{"formula": "Ga2Al5P4Sb3", "sg": "R3m", "xc": "DFT (PBEsol)", "elastic constant C44 [GPa]": 31.58, "Poisson's ratio (Hill average)": 0.272, "Vickers hardness (empirical estimate) [GPa]": 5.443, "longitudinal speed of sound in a polycrystal [km/s]": 5.502, "transverse speed of sound in a polycrystal [km/s]": 3.079, "elastic Debye temperature [K]": 354.6}
{"formula": "hexagonal PtNi5", "sg": "#187", "case": "-0.75% biaxial strain in the (0001) plane", "xc": "DFT (PBEsol)", "lowest optical phonon at the zone centre (negative if imaginary) [cm⁻¹]": 52.06}
{"formula": "trigonal BaYPd2Ga2", "sg": "#164", "xc": "r²SCAN+SOC", "density of states within about 0.2 eV of the Fermi level [states/eV per atom]": 0.708}
{"formula": "NaLiTiTeO6", "sg": "R3", "xc": "MACE-MPA-0 (machine-learned potential)", "formation energy [eV/atom]": -2.13}
{"formula": "monoclinic Mg3HfTi2N6", "sg": "#12", "xc": "optPBE-vdW", "volume [Å³/atom]": 10.5}
{"formula": "orthorhombic HgPbS", "sg": "#31", "xc": "DFT-LDA", "formation energy [eV/atom]": -0.28}
{"formula": "HgF2", "sg": "Fm-3m", "observed": "volume 14.17 Å³/atom (diffraction)", "xc": "rev-vdW-DF2", "volume [Å³/atom]": 14.6}
{"formula": "monoclinic ordered Na1.75Li0.25S", "sg": "#6", "xc": "MACE-MPA-0+D3(BJ) (machine-learned potential)", "bulk modulus [GPa]": 35}
{"formula": "NiAs-type SnCu", "observed": "volume 19.33 Å³/atom (diffraction)", "xc": "MS-B86bl", "volume [Å³/atom]": 18.5}
{"formula": "tetragonal LiO", "sg": "#136", "case": "-0.8% uniaxial strain along [100]", "xc": "DFT (PBEsol)", "lowest optical phonon at the zone centre (negative if imaginary) [cm⁻¹]": 116.2}
{"formula": "SrZnInCd2", "sg": "C2", "xc": "DFT-LDA", "density of states within about 0.4 eV of the Fermi level [states/eV per atom]": 0.477}
{"formula": "cubic NbN", "sg": "#221", "observed": "NbN (Fm-3m): volume 10.52 Å³/atom (diffraction)", "xc": "DFT (r2SCAN)", "volume [Å³/atom]": 12.7}